Simulation summary

Task: estimate the r2SCAN result for barium lutetium silver sulfide (BaLuAgS₃) in Cmcm.
Answer: calculated band gap 1.96 eV

Task: estimate the BEEF-vdW result for BaSrMg5Cu5 in Pmmm.
Answer: density of states within about 0.4 eV of the Fermi level 0.518 states/eV per atom

Task: estimate the MS1 result for MgSn₃ intermetallic in P4/mmm.
Answer: volume 25.0 Å³ per atom

Q: What does r2SCAN-L give for B11 TiAu in P4/nmm (-1.6% uniaxial strain along [001])?
A: The volume is 17.0 Å³ per atom.
In the lab, unstrained TiAu (Pm-3m) shows a volume of 17.23 Å³/atom (diffraction).

Q: What does r2SCAN give for CrRuIrGa intermetallic in R3m (+1% [11̄00] uniaxial strain)?
A: The mean transverse strain is -0.248 %.

Task: estimate the SevenNet-0 (machine-learned potential) result for iron antimonide (Fe₂Sb₃) in R3̄c (-1.5% equibiaxial strain in (0001)) (remark: doubtful: it relaxed to a cell whose proportions differ from the given one's by over 8%).
Answer: energy relative to the unstrained cell 1.606 meV/atom and mean in-plane stress, positive in tension -0.778 GPa

Task: estimate the PBEsol result for calcium iron cobalt carbide (CaFeCoC₂) in I4̄m2.
Answer: bulk modulus 142 GPa

Task: estimate the HSE06 result for Ta₄FeZn intermetallic in P4/mmm.
Answer: calculated band gap 0.00 eV

Q: What does PBE0-1/3 give for ordered Mg₀.₂₅Hg₀.₇₅S in R3m (+4.5% equibiaxial strain in (112̄0))?
A: The calculated band gap is 1.83 eV.

Q: What does HSE06 give for ZnTe in F-43m (+1.2% shear strain between [110] and [001])?
A: The calculated band gap is 2.11 eV.
When unstrained ZnTe (zinc blende, F-43m) is measured, the band gap is 2.25 eV.

Task: estimate the HSE06 result for hafnium telluride (Hf₃Te₄) in R3̄m.
Answer: density of states within about 0.2 eV of the Fermi level 0.629 states/eV per atom

Task: estimate the SevenNet-l3i5 (machine-learned potential) result for TaAg₅ intermetallic in P4/mmm.
Answer: lowest optical phonon at the zone centre (negative if imaginary) 43.56 cm⁻¹